First-principles data

Calculations on trigonal PdPtSb<sub>2</sub> in P-3m1 with r2SCAN meta-GGA yield a volume per atom of 20.8 Å3/atom.
Calculations on hexagonal vanadium monoselenide in P6<sub>3</sub>/mmc with r²SCAN-L (remark: not the ground state) yield a volume per atom of 18.9 Å3/atom. In the lab, VSe (P63/mmc) shows a volume of 16.59 Å³/atom (diffraction).
With HSE06 hybrid DFT, we obtain for monoclinic VNi in P2<sub>1</sub>/m a volume per atom of 11.5 Å3/atom.
With DFT-LDA, we obtain for trigonal Sc<sub>2</sub>HfCu<sub>2</sub> in P-3m1 a volume per atom of 18.1 Å3/atom.
With HISS, we obtain for monoclinic ordered Zr<sub>0.5</sub>Ti<sub>0.5</sub>Zn<sub>5</sub> in C2/m a volume per atom of 15.4 Å3/atom.
With DFT (PBEsol), we obtain for Ba2LaRuO6 in P-1, #2 (at 16 GPa) (remark: not the ground state) a volume per atom of 13.9 Å3/atom. As measured, Ba2LaRuO6 (P-1) at ambient pressure has a volume of 15.59 Å³/atom (diffraction).
With DFT (PBEsol), we obtain for orthorhombic ZrW<sub>2</sub>MoSi<sub>8</sub> in Pmmm a volume per atom of 14.0 Å3/atom.
With r2SCAN meta-GGA, we obtain for tetragonal Fe<sub>6</sub>PbSi in P4/mmm (remark: doubtful: it relaxed to a cell whose proportions differ from the given one's by over 8%) a volume per atom of 13.1 Å3/atom.
With rev-vdW-DF2, we obtain for rhombohedral PtTe in R-3m (+1.2% axial strain in the [1-100] direction) a volume per atom of 24.1 Å3/atom. Experiment gives unstrained PtTe (R-3m) a volume of 22.65 Å³/atom (diffraction).
With rVV10, we obtain for trigonal HfSSe in P3m1 a volume per atom of 24.1 Å3/atom.
Calculations on hexagonal titanium arsenide in P6<sub>3</sub>/mmc (external pressure of 5 GPa) with HSE03 yield a volume per atom of 16.4 Å3/atom.
With optPBE-vdW, we obtain for orthorhombic Ba<sub>2</sub>MgCdAu<sub>4</sub>Zn<sub>2</sub> in C222 a volume per atom of 25.1 Å3/atom.